Calculated properties

r2SCAN gives HgZn2Te3 (P3m1) a calculated smallest direct gap of 0.661 eV.
HSE06 gives α-lead dioxide (Pbcn) (-1% uniaxial strain along [100]) a calculated smallest direct gap of 0.353 eV, an energy relative to the unstrained cell of 0.406 meV/atom and a uniaxial stress, positive in tension of -0.983 GPa.
r2SCANh predicts that Rb3ClI2 (P-3m1) has a calculated smallest direct gap of 4.904 eV.
B1WC predicts that yttrium niobate (I4_1/amd) (+4.5% shear strain between [100] and [001]) has a calculated smallest direct gap of 5.535 eV. Experimentally, unstrained YNbO4 (C2/c) has an optical gap of 4.1 eV (absorbance spectrum).
DD-r2SCANH gives La3YO6 (P3m1) a calculated smallest direct gap of 6.358 eV.
HSE06 gives In2GaN3 (Cmc2_1) a calculated smallest direct gap of 1.238 eV.
HSE06 gives LaNbS4 (P2/c) a calculated smallest direct gap of 1.909 eV.
AK13 predicts that Al7P5As2 (R3m) has a calculated smallest direct gap of 3.266 eV.
r2SCAN predicts that zincblende aluminum nitride (+2% biaxial strain in the (001) plane, other dimensions held) has a calculated smallest direct gap of 4.476 eV. As measured, AlN (F-43m) has a smallest direct gap of 5.93 eV (film, spectroscopic ellipsometry).
LC-ωPBE predicts that Al2GaP3 (R3) has a calculated smallest direct gap of 7.443 eV.
QSGW gives hydrogen (Pa-3) (at 3 GPa) a calculated smallest direct gap of 16.11 eV. As measured, H2 (solid, P63/mmc) has an optical gap of 10.9 eV (electronic excitation threshold at zero pressure).
SOGGA predicts that B-tantalum pentoxide (at 9 GPa) has a calculated smallest direct gap of 3.508 eV. Measurements on Ta2O5 (Amm2) at ambient pressure find a band gap of 4.0 eV (powder, diffuse reflectance).
HSE06 predicts that scheelite-type strontium molybdate (+4.5% biaxial strain in the (100) plane) has a calculated smallest direct gap of 5.178 eV.
HSE06 predicts that SrCO3 (R3m) (-2.25% biaxial strain in the (11-20) plane) has a calculated smallest direct gap of 6.579 eV, an energy relative to the unstrained cell of 5.476 meV/atom and a mean in-plane stress, positive in tension of -2.708 GPa.
HISS gives YAl3O6 (R3) a calculated smallest direct gap of 8.128 eV.
DD-RSH-CAM gives MgHg2Te3 (Imm2) (at 6 GPa) a calculated smallest direct gap of 1.573 eV.